{"compound": "Sr₃CaNi₄O₈", "space_group": "#6", "method": "rigid-ion Morse (force field)", "compression modulus [GPa]": 109}
{"compound": "ZrPd₅Zn", "space_group": "#123", "method": "PBEsol", "compression modulus [GPa]": 162}
{"compound": "Zn₂SeTe", "space_group": "#8", "method": "PBEsol", "compression modulus [GPa]": 56}
{"compound": "rocksalt zinc telluride", "space_group": "#225", "method": "BEEF-vdW", "compression modulus [GPa]": 47, "experiment": "ZnTe (cubic ZnS type, F-43m): bulk modulus = 51 GPa (mean cation polyhedral modulus, equals crystal's by symmetry)"}
{"compound": "Ba4SbAsBr2", "space_group": "I-4m2", "method": "PET-OMat-S (machine-learned potential)", "compression modulus [GPa]": 22}
{"compound": "Sc2PSb", "space_group": "P63/mmc", "method": "PET-OMat-S (machine-learned potential)", "compression modulus [GPa]": 78}
{"compound": "rutile niobium(IV) oxide", "space_group": "#136", "method": "PET-OMat-S (machine-learned potential)", "compression modulus [GPa]": 231, "experiment": "NbO2 (distorted rutile (alpha), I41/a): bulk modulus = 230 GPa (powder, equation of state from x-ray diffraction)"}
{"compound": "Cs₃NbO₄", "space_group": "#121", "method": "SevenNet-l3i5 (machine-learned potential)", "compression modulus [GPa]": 29}